First-principles data

crystal  symmetry  case  functional  remark  result  measured
Sc2SeTe2  R-3m, rhombohedral  +1.6% biaxial strain parallel to (0001)  rVV10  -  strain energy Es 3.972 meV/atom; average of the two in-plane principal stresses (tension taken as positive) 1.392 GPa  -
LaCu2BiO2Te2  Cmm2, orthorhombic  -  PBEsol+D3(BJ)  -  median ħω of optical transitions 3.019 eV  -
LaPt2P  Cmmm  -  HSE06  -  density of states within about 0.2 eV of the Fermi energy 0.381 states/eV per atom  -
K4HF3  Pm-3m, cubic  -  MN12-L  -  harmonic average of the effective mass of holes over crystal directions 1.656 mₑ  -
Pt6Se  R-3m, rhombohedral  -  LDA  -  calculated band gap Eg 0.00 eV  -
MgAu8  I4/mmm  -  EAM (force field)  without LO-TO splitting  ω_max(Γ) 289 cm⁻¹  -
CaAl2Te4  I422  +1% biaxial strain in the (110) plane  HSE06  -  cell volume per atom 32.1 A^3/atom  -
BaSrPt2Ga3  Cm, monoclinic  -  PBEsol  -  cell volume per atom 22.2 A^3/atom  -
RuPt2AgCu4  R-3m, rhombohedral  +0.5% biaxial strain parallel to (11-20)  r²SCAN  -  calculated band gap Eg 0.00 eV  -
LaCu5  F-43m, cubic  in the LaAg5 lattice  BEEF-vdW  -  density of states within about 0.2 eV of the Fermi energy 0.795 states/eV per atom  -
ScIr2Co  P4/mmm, tetragonal  -  LDA  -  ΔHf -0.47 eV per atom  -
wurtzite GaP  P63mc  +3% shear strain between [1-100] and [0001]  LDA  -  harmonic average of the effective mass of holes over crystal directions 0.263 mₑ; strain energy Es 2.387 meV/atom; shear stress 1.269 GPa  unstrained GaP (F-43m): hole mass 0.6 m_e (weighted average)
Ag7Al  Fm-3m, cubic  -  r²SCAN  -  density of states within about 0.2 eV of the Fermi energy 0.189 states/eV per atom  -
SbNS2Cl6  Immm, orthorhombic  -  GW (G0W0 from HSE06)  -  calculated min. direct gap 4.673 eV  -
molybdenum digermanide (MoGe2)  P6222, hexagonal  -  HSE06  -  cell volume per atom 14.8 A^3/atom  MoGe2 (Pnma): volume 15.65 Å³/atom (diffraction)
ordered Mg0.5Zn0.5Te0.25S0.75  Cm, monoclinic  -  r²SCAN  -  ΔHf -1.17 eV per atom  -
Y2Mn2CSi2  C2/m, monoclinic  FM state  MS-PBEl  -  density of states within about 0.2 eV of the Fermi energy 0.563 states/eV per atom; electron spin polarization in an energy window around EF -7.17 %; largest atomic spin magnetic moment 1.257 μ_B  -
SrLaRu2Pb2  P4mm, tetragonal  -  HSE06  -  ΔHf -0.31 eV per atom  -
Hf7Ni6  R-3m, rhombohedral  -  PBEsol  -  cell volume per atom 15.6 A^3/atom  -
hexagonal close-packed ruthenium  -  under biaxial strain of +1.6% in the (0001) plane, other dimensions fixed  GFN1-xTB (tight binding)  -  lowest zone-centre optic mode frequency (negative when imaginary) 149.5 cm⁻¹  -
ordered In0.875Al0.125As0.25Sb0.75  Pm, monoclinic  -  PET-MAD-S 1.6 (machine-learned potential)  without LO-TO splitting  ω_max(Γ) 321 cm⁻¹  -
Mg2NbSb3  Cmcm, orthorhombic  -  SevenNet-l3i5 (machine-learned potential)  -  cell volume per atom 24.2 A^3/atom  -
In4N3P  Cm, monoclinic  -  r²SCAN  -  ΔHf -0.07 eV per atom  -
Hf5Rh  C2/m  -  r²SCAN  -  density of states within about 0.2 eV of the Fermi energy 0.961 states/eV per atom  -
La6In2C  Fm-3m, cubic  -  PBEsol  -  cell volume per atom 28.7 A^3/atom  -
titanium oxybromide (TiOBr)  Pmmn, orthorhombic  -  r²SCAN+rVV10  -  ΔHf -2.49 eV per atom  -
YCuSi  P4/nmm, tetragonal  P = 6 GPa  LDA (VWN)  -  density of states within about 0.2 eV of the Fermi energy 0.400 states/eV per atom  -
carbon dioxide (CO2)  Pbcn, orthorhombic  P = 6 GPa  HSE06+D3  -  calculated band gap Eg 8.68 eV  -
europium (Eu)  P63/mmc, hexagonal  -  HSE06  -  magnetic moment per atom 7.46 μB per atom  -
TiP2O6F2  P-3, trigonal  -  rev-vdW-DF2  -  ΔHf -2.70 eV per atom  -
ordered Ba0.5Sr0.5Si2  P6/mmm, hexagonal  -  PBEsol  -  density of states within about 0.4 eV of the Fermi energy 0.498 states/eV per atom  -
In5N3Sb2  R3m, rhombohedral  -  r²SCAN  doubtful  density of states within about 0.2 eV of the Fermi energy 0.281 states/eV per atom  -